{"compound": "zincochromite (zinc chromite)", "method": "HSE06", "theoretical band gap E_g [eV]": 4.59}
{"compound": "SrHfP2", "space_group": "R-3m", "method": "r²SCAN", "atomic volume [Å^3/atom]": 22.7}
{"compound": "MgBaO2", "space_group": "No. 152", "system": "(10-12) surface plane", "method": "r²SCAN", "surface formation energy [J/m^2]": 1.10}
{"compound": "CoSeS", "space_group": "P213", "method": "r²SCAN", "density ρ [g/cc]": 6.06, "energy relative to competing phases [meV/atom]": 24, "cohesive energy of the solid [eV per atom]": 3.76, "DOS at the Fermi level [per eV per atom]": 0.29}
{"compound": "KCu2S3", "space_group": "Cmcm", "method": "r2SCAN+rVV10", "enthalpy of formation [eV per atom]": -0.56}
{"compound": "ilmenite-type magnesium metagermanate", "system": "(10-14) surface plane", "method": "r²SCAN", "surface formation energy [J/m^2]": 1.39}
{"compound": "V4Mn3NaO12", "space_group": "No. 204", "method": "PBEsol+DMFT at 600 K", "proportion of states on the magnetic ions at the poorer edge of the DMFT band gap, defined as 0 if the gap is absent or set by a broad band [%]": 0.00}
{"compound": "CuCr2S4 (copper thiochromite)", "space_group": "No. 227", "method": "r²SCAN", "G [GPa]": 42, "Young's modulus (Y) [GPa]": 111}
{"compound": "Cu2SiSe3", "space_group": "No. 9", "method": "HSE06", "theoretical minimum direct band gap [eV]": 1.40}
{"compound": "SnTi3", "space_group": "No. 221", "method": "r²SCAN", "atomic volume [Å^3/atom]": 18.4}
{"compound": "ZrSi2O6", "space_group": "No. 15", "method": "diffusion Monte Carlo on cohesion (with LDA's fixed nodes, against r2SCAN)", "ΔE_coh (DMC − DFT) [eV per atom]": 0.03}
{"compound": "AgCaSb", "space_group": "No. 62", "system": "(210) surface plane", "method": "r2SCAN+rVV10", "ionization potential (IP) [eV]": 4.25}
{"compound": "magnesium scandium selenide spinel", "experiment": "band gap = 2.3 eV (powder, optical absorption)", "method": "r²SCAN", "theoretical band gap E_g [eV]": 1.53}
{"compound": "Ga2Mn", "space_group": "No. 123", "method": "r²SCAN", "G [GPa]": 62, "Young's modulus (Y) [GPa]": 150}
{"compound": "Hf2Ti2C3", "space_group": "C2/m", "system": "(001) surface", "method": "r²SCAN", "electron work function [eV]": 3.34}
{"compound": "W5Li7O16", "space_group": "No. 1", "method": "r2SCAN+U", "enthalpy of formation [eV per atom]": -2.20}
{"compound": "face-centered cubic nickel", "experiment": "shear modulus = 80 GPa, Young's modulus = 207 GPa", "method": "r²SCAN", "G [GPa]": 110, "Young's modulus (Y) [GPa]": 283}
{"compound": "Rh3ScB2", "space_group": "No. 191", "method": "r²SCAN", "enthalpy of formation [eV per atom]": -0.71}
{"compound": "Ru3CuO12", "space_group": "No. 161", "system": "(01-12) surface plane", "method": "r2SCAN+U", "surface formation energy [J/m^2]": 0.07}
{"compound": "LiSi2N3", "space_group": "No. 36", "method": "the RPA on formation and cohesion (on r2SCAN's orbitals)", "atomisation energy per atom within the random phase approximation (RPA) [eV per atom]": 5.37, "ΔE_f^RPA [eV per atom]": -1.25}
{"compound": "SrO2 (strontium dioxide)", "space_group": "No. 139", "method": "r²SCAN", "magnetization M [μB/atom]": 0.00}
{"compound": "wolframite InTaO4", "space_group": "P2/c", "system": "(010) surface", "method": "r²SCAN", "surface formation energy [J/m^2]": 0.97}
{"compound": "TlSe-type thallium indium selenide", "experiment": "band gap = 1.1 eV", "method": "HSE06 with spin-orbit coupling", "theoretical band gap E_g [eV]": 0.90}
{"compound": "Zr8Bi", "space_group": "Cmcm", "system": "(100) surface", "method": "r²SCAN", "surface formation energy [J/m^2]": 1.49}
{"compound": "MgCo4Te4O12Cl2", "space_group": "No. 15", "method": "the RPA on the spins' coupling (on r2SCAN+U's orbitals)", "remark": "too small to rank the orders", "energy of antiparallel relative to parallel spins in the random phase approximation [meV per magnetic atom]": -4}
{"compound": "zircon-type scandium orthoarsenate", "space_group": "No. 141", "method": "the RPA on formation and cohesion (on r2SCAN's orbitals)", "remark": "from grey As", "ΔE_f^RPA [eV per atom]": -2.56}
{"compound": "Ta", "space_group": "Im-3m", "system": "(310) surface", "experiment": "Ta (Im-3m): mean surface energy = 2.5 J/m² (at the melting point)", "method": "r²SCAN", "surface formation energy [J/m^2]": 2.75}
{"compound": "gamma-calcium orthosilicate", "space_group": "No. 62", "method": "HSE06", "theoretical band gap E_g [eV]": 5.97}
{"compound": "CuCo8Zr3", "space_group": "No. 166", "method": "r²SCAN", "remark": "the magnetic order is undecided", "site magnetic moment (max.) [μ_B]": 1.62, "volume magnetization μ_0M [T]": 0.00, "unsigned degree of spin polarisation at E_F [%]": 0.00, "energy gain of the FM state over the most stable alternative spin configuration [meV per magnetic atom]": -1}
{"compound": "HgP", "space_group": "No. 12", "method": "r²SCAN", "atomic volume [Å^3/atom]": 24.8}
{"compound": "ZnGa2GeAs4", "space_group": "I-42m", "method": "r²SCAN", "atomic volume [Å^3/atom]": 22.6}
{"compound": "Y12MgCo5", "space_group": "Immm", "method": "r²SCAN", "G [GPa]": 25, "Young's modulus (Y) [GPa]": 65}